SrCu10O6 [C2] was studied in r2SCAN+U, where its κL along a at 300 K (BTE, r2SCAN+U) equals 1.00 W/mK, its lattice thermal conductivity along the b axis at 300 K (BTE, r2SCAN+U) equals 1.20 W/mK, its κph ∥ c (300 K, BTE, r2SCAN with Hubbard U) equals 0.92 W/mK, its phonon thermal conductivity κph in the direction where it is highest, from the Boltzmann equation with r2SCAN+U at 300 K equals 1.20 W/mK, its MFP above which phonons contribute half of κL at 300 K from the Boltzmann transport equation with r²SCAN+U equals 10.8 nm and its κl,avg (300 K, isotopically pure, BTE, r²SCAN+U) equals 1.04 W/mK. Within r²SCAN, hexagonal ordered Ga0.5Al1.5Se3 [P6] is found to have a calculated electronic band gap of 2.68 eV. Experimentally, YAsO4 (I41/a) has a bulk modulus of 149 GPa (powder, 295 K, synchrotron XRD in a diamond-anvil cell). scheelite-type YAsO4 [I4_1/a] was studied in r²SCAN, where its bulk modulus B0 equals 159 GPa. A (110)-oriented surface of cubic Rb2GeCl6 [Fm-3m] was studied in r2SCAN+rVV10, where its specific surface energy equals 0.23 J/m². trigonal YLi4Te4 [P-3m1] was studied in a learned potential, on a structure that the potential relaxed and DFT didn't, where its volume of the MLFF-optimized structure without DFT optimization equals 25.22 Å3/atom, its formation energy from a machine-learning potential on its own relaxed structure without DFT relaxation equals -1.185 eV atom⁻¹ and its MLIP energy above competing phases (MLIP-relaxed structure, no DFT relaxation) equals 107 meV atom⁻¹. trigonal Na5C4S2 [P-3m1] was studied in r²SCAN, where its total magnetic moment per atom equals 0.00 Bohr magnetons per atom. rhombohedral NbInO3 [R-3] was studied in HSE06+D3, where its HSE06 maximum zone-center phonon frequency without the non-analytical term correction equals 784 cm^-1, its Raman scattering efficiency of the strongest peak above 50 cm⁻¹ (HSE06) equals 8560.0 10⁻⁹ per cm and steradian, its fraction of the total integrated Raman intensity in the strongest peak (HSE06) equals 45 %, its HSE06 differential Raman cross section per unit volume summed over all non-LO lines above 50 cm⁻¹ equals 18840.7 10⁻⁹ per cm and steradian and its ω of the strongest Raman mode in HSE06 equals 66 cm^-1. ZnAlSbTe [R3m] was studied in r2SCAN+rVV10, where its volumetric mass density equals 4.94 g cm⁻³ and its E_coh per atom equals 3.06 eV atom⁻¹.